Computed values

r2SCAN meta-GGA predicts that Al2 Ga4 N4 P1 Sb1 [#8] ((100) biaxial strain, ε = +3%) has a unit-cell edge length a of 5.944 angstrom, a b lattice parameter of 10.69 angstrom, a length of lattice vector c of 6.166 angstrom, a mass density of 4.896 g/cm³, an average nearest-neighbor distance of 2.056 angstrom and a min. N–1NN distance of 1.945 angstrom.
r2SCAN meta-GGA gives Co2 Ta3 W1 [#42] a unit-cell edge length a of 4.902 angstrom, a b lattice parameter of 8.603 angstrom, a length of lattice vector c of 8.501 angstrom, a mass density of 15.65 g/cm³ and an average nearest-neighbor distance of 2.536 angstrom.
r2SCAN meta-GGA predicts that Bi1 In1 O3 [#148] (under an applied pressure of 2 GPa) has a unit-cell edge length a of 5.816 angstrom, a length of lattice vector c of 14.38 angstrom, a mass density of 8.796 g/cm³, an average nearest-neighbor distance of 2.179 angstrom and an In-site bond length averaged over the 6 nearest neighbours of 2.200 angstrom.
DFT (PBEsol) gives Ag3 F2 S1 [#12] a unit-cell edge length a of 5.964 angstrom, a b lattice parameter of 11.23 angstrom, a length of lattice vector c of 3.403 angstrom, a mass density of 6.984 g/cm³, an average nearest-neighbor distance of 2.348 angstrom and an Ag–neighbour distance averaged over the 2 closest atoms of 2.348 angstrom.
r2SCAN meta-GGA predicts that Bi2 Cd1 Sn1 [#122] has a unit-cell edge length a of 6.768 angstrom, a length of lattice vector c of 13.36 angstrom, a mass density of 7.048 g/cm³, an average nearest-neighbor distance of 2.911 angstrom and a Sn–neighbour distance averaged over the 4 closest atoms of 2.931 angstrom.
r2SCAN meta-GGA predicts that In2GaAsSb2 [P-4m2] (at 6 GPa) has a unit-cell edge length a of 4.292 angstrom, a length of lattice vector c of 18.25 angstrom, a mass density of 6.105 g/cm³, an average nearest-neighbor distance of 2.597 angstrom, a min. Ga–1NN distance of 2.584 angstrom and a distance from Ga to its farthest first-shell neighbor of 2.592 angstrom.
r2SCAN meta-GGA gives Ag1 Cu2 [#63] (remark: doubtful: two programs disagree under PBEsol) a unit-cell edge length a of 8.618 angstrom.
r2SCAN meta-GGA gives dimagnesium silicate (Mg2SiO4) [#164] a unit-cell edge length a of 5.939 angstrom, a length of lattice vector c of 4.777 angstrom, a mass density of 3.202 g/cm³ and an average nearest-neighbor distance of 1.768 angstrom. As measured, Mg2SiO4 (olivine, Pnma) has a density of 3.27 g/cm³.
r2SCAN meta-GGA predicts that Cd4 Mg2 S3 Se3 [#156] (under an applied pressure of 1.5 GPa) has a unit-cell edge length a of 4.171 angstrom, a length of lattice vector c of 20.34 angstrom, a mass density of 4.505 g/cm³, an average nearest-neighbor distance of 2.523 angstrom, a min. Mg–1NN distance of 2.432 angstrom and a distance from Mg to its farthest first-shell neighbor of 2.557 angstrom.
rVV10 gives H2SeCl [P1] (at 4 GPa) a unit-cell edge length a of 3.656 angstrom, a b lattice parameter of 5.648 angstrom, a length of lattice vector c of 6.721 angstrom, a mass density of 3.146 g/cm³, an average nearest-neighbor distance of 1.419 angstrom and a min. Cl–1NN distance of 1.342 angstrom.
r2SCAN meta-GGA gives Sc3SiTe2 [Immm] a unit-cell edge length a of 4.044 angstrom, a b lattice parameter of 5.716 angstrom, a length of lattice vector c of 12.43 angstrom, a mass density of 4.835 g/cm³ and an average nearest-neighbor distance of 2.778 angstrom.
r²SCAN+D3(BJ) gives dehydroxylated pyrophyllite (Al2Si4O11) [P-1] (+1.5% biaxial strain in the (001) plane) a unit-cell edge length a of 5.258 angstrom, a b lattice parameter of 5.264 angstrom, a length of lattice vector c of 9.349 angstrom, a mass density of 2.542 g/cm³, an average nearest-neighbor distance of 1.636 angstrom and a min. O–1NN distance of 1.617 angstrom. As measured, Al2Si4O11 (P-1) has a = 5.191 Å (powder X-ray diffraction, on the paper's own axes).
r2SCAN meta-GGA gives Ir4 Ni1 [#166] ((0001) biaxial strain, ε = -1%) a unit-cell edge length a of 2.672 angstrom, a length of lattice vector c of 32.47 angstrom, a mass density of 20.54 g/cm³, an average nearest-neighbor distance of 2.610 angstrom, a min. Ir–1NN distance of 2.569 angstrom and a distance from Ir to its farthest first-shell neighbor of 2.722 angstrom.
r2SCAN meta-GGA predicts that Cs2K3NaH4F2 [C2] has a unit-cell edge length a of 6.533 angstrom, a b lattice parameter of 13.51 angstrom, a length of lattice vector c of 6.539 angstrom, a mass density of 2.652 g/cm³, an average nearest-neighbor distance of 2.554 angstrom and an interaxial angle β in the conventional cell of 103.5 °.
HSE06 hybrid DFT gives Cd3 S2 Sn1 Te2 [#156] (under an applied pressure of 6 GPa) a unit-cell edge length a of 4.143 angstrom, a length of lattice vector c of 15.22 angstrom, a mass density of 5.691 g/cm³, an average nearest-neighbor distance of 2.599 angstrom and a Sn-site bond length averaged over the 4 nearest neighbours of 2.918 angstrom.
r2SCAN meta-GGA predicts that Co2 Fe1 Ru1 Sc2 Zr2 [#107] ((001) biaxial strain, ε = +2.4%) has a unit-cell edge length a of 4.600 angstrom, a length of lattice vector c of 12.41 angstrom, a mass density of 6.923 g/cm³, an average nearest-neighbor distance of 2.757 angstrom, a min. Sc–1NN distance of 2.782 angstrom and a distance from Sc to its farthest first-shell neighbor of 3.252 angstrom.
r2SCAN meta-GGA gives Ba1 Rh1 Si3 [#42] a unit-cell edge length a of 6.152 angstrom, a b lattice parameter of 6.168 angstrom, a length of lattice vector c of 10.22 angstrom, a mass density of 5.559 g/cm³, an average nearest-neighbor distance of 2.623 angstrom and a Si–neighbour distance averaged over the 4 closest atoms of 2.551 angstrom.
DFT (PBEsol) predicts that Ca1 Pd3 Si6 Sr2 [#12] has a unit-cell edge length a of 7.001 angstrom, a b lattice parameter of 12.46 angstrom, a length of lattice vector c of 5.949 angstrom, a mass density of 4.931 g/cm³, an average nearest-neighbor distance of 2.619 angstrom and an interaxial angle β in the conventional cell of 114.2 °.
HSE06 hybrid DFT predicts that Na4 P2 Ra1 [#166] has a unit-cell edge length a of 4.911 angstrom, a length of lattice vector c of 26.31 angstrom, a mass density of 3.445 g/cm³ and an average nearest-neighbor distance of 2.974 angstrom.
DFT (PBEsol) predicts that ordered Ga0.4Al0.6As [#8] (under an applied pressure of 1 GPa) has a unit-cell edge length a of 13.23 angstrom, a b lattice parameter of 3.993 angstrom, a length of lattice vector c of 9.774 angstrom, a mass density of 4.397 g/cm³, an average nearest-neighbor distance of 2.442 angstrom and a min. As–1NN distance of 2.440 angstrom.
r2SCAN meta-GGA gives Na2CN2 [C2/m] a unit-cell edge length a of 5.015 angstrom, a b lattice parameter of 4.953 angstrom, a length of lattice vector c of 5.441 angstrom, a mass density of 2.235 g/cm³, an average nearest-neighbor distance of 1.701 angstrom and an interaxial angle β in the conventional cell of 109.0 °.
r2SCAN meta-GGA gives Ba2 Sb1 [#139] a unit-cell edge length a of 5.258 angstrom, a length of lattice vector c of 18.98 angstrom, a mass density of 5.017 g/cm³, an average nearest-neighbor distance of 3.574 angstrom and a Sb–neighbour distance averaged over the 9 closest atoms of 3.716 angstrom. Experimentally, Ba2 Sb1 (I4/mmm) has a = 5.22, c = 18.46 Å (La2Sb type, X-ray diffraction) and a density of 5.23 g/cm³ (La2Sb type, X-ray diffraction).
rVV10 predicts that titanium(IV) telluride (TiTe2) [#8] has a unit-cell edge length a of 6.591 angstrom, a b lattice parameter of 3.806 angstrom, a length of lattice vector c of 7.152 angstrom, a mass density of 5.894 g/cm³, an average nearest-neighbor distance of 2.822 angstrom and a Te–neighbour distance averaged over the 3 closest atoms of 2.824 angstrom. Measurements on TiTe2 (P-3m1) find a density of 6.28 g/cm³.
r2SCAN meta-GGA gives Au1 Ba2 P1 [#160] a unit-cell edge length a of 4.632 angstrom, a length of lattice vector c of 23.81 angstrom, a mass density of 5.659 g/cm³ and an average nearest-neighbor distance of 3.252 angstrom.
r2SCAN meta-GGA predicts that Ga3 Os1 [#136] (under an applied pressure of 3 GPa) has a unit-cell edge length a of 6.447 angstrom, a length of lattice vector c of 6.721 angstrom, a mass density of 9.497 g/cm³, an average nearest-neighbor distance of 2.438 angstrom, a min. Os–1NN distance of 2.420 angstrom and a distance from Os to its farthest first-shell neighbor of 2.929 angstrom.
rVV10 gives Ga3 S2 Se1 Te3 Tl3 [#1] a unit-cell edge length a of 6.690 angstrom, a b lattice parameter of 6.830 angstrom, a length of lattice vector c of 8.611 angstrom, a mass density of 6.178 g/cm³, an average nearest-neighbor distance of 2.541 angstrom and a min. S–1NN distance of 2.279 angstrom.
r2SCAN meta-GGA predicts that Y2IrSi [Amm2] (+2% uniaxial strain along [001]) has a unit-cell edge length a of 3.878 angstrom, a b lattice parameter of 4.207 angstrom, a length of lattice vector c of 10.85 angstrom, a mass density of 7.466 g/cm³, an average nearest-neighbor distance of 2.713 angstrom and a min. Ir–1NN distance of 2.463 angstrom.
DFT (PBEsol) gives Ga5 Mg1 [#155] a unit-cell edge length a of 5.055 angstrom, a length of lattice vector c of 14.64 angstrom, a mass density of 5.731 g/cm³ and an average nearest-neighbor distance of 2.918 angstrom.
r2SCAN meta-GGA predicts that Al2 N1 P1 [#31] has a unit-cell edge length a of 3.424 angstrom, a b lattice parameter of 6.170 angstrom, a length of lattice vector c of 5.534 angstrom, a mass density of 2.810 g/cm³, an average nearest-neighbor distance of 2.016 angstrom and a min. Al–1NN distance of 1.910 angstrom.
r2SCAN meta-GGA gives ordered Ba0.5Ca0.5Ga2O4 [#44] (under an applied pressure of 20 GPa) a unit-cell edge length a of 7.756 angstrom, a b lattice parameter of 8.821 angstrom, a length of lattice vector c of 4.903 angstrom, a mass density of 5.784 g/cm³, an average nearest-neighbor distance of 1.890 angstrom and a min. Ba–1NN distance of 2.615 angstrom. As measured, Ba0.5Ca0.5Ga2O4 (Imm2) has a = 8.254, b = 9.208, c = 5.161 Å (293 K, diffraction, on the paper's own axes).
r2SCAN meta-GGA predicts that Ba1 Ga2 In2 [#139] ((110) biaxial strain, ε = +3.6%) has a unit-cell edge length a of 4.827 angstrom, a length of lattice vector c of 11.71 angstrom, a mass density of 6.176 g/cm³, an average nearest-neighbor distance of 2.928 angstrom, a min. Ba–1NN distance of 3.569 angstrom and a distance from Ba to its farthest first-shell neighbor of 3.793 angstrom.
r2SCAN meta-GGA gives CdSnAsSb [R3m] a unit-cell edge length a of 4.476 angstrom, a length of lattice vector c of 21.90 angstrom, a mass density of 5.609 g/cm³, an average nearest-neighbor distance of 2.662 angstrom, a min. As–1NN distance of 2.573 angstrom and a distance from As to its farthest first-shell neighbor of 2.626 angstrom.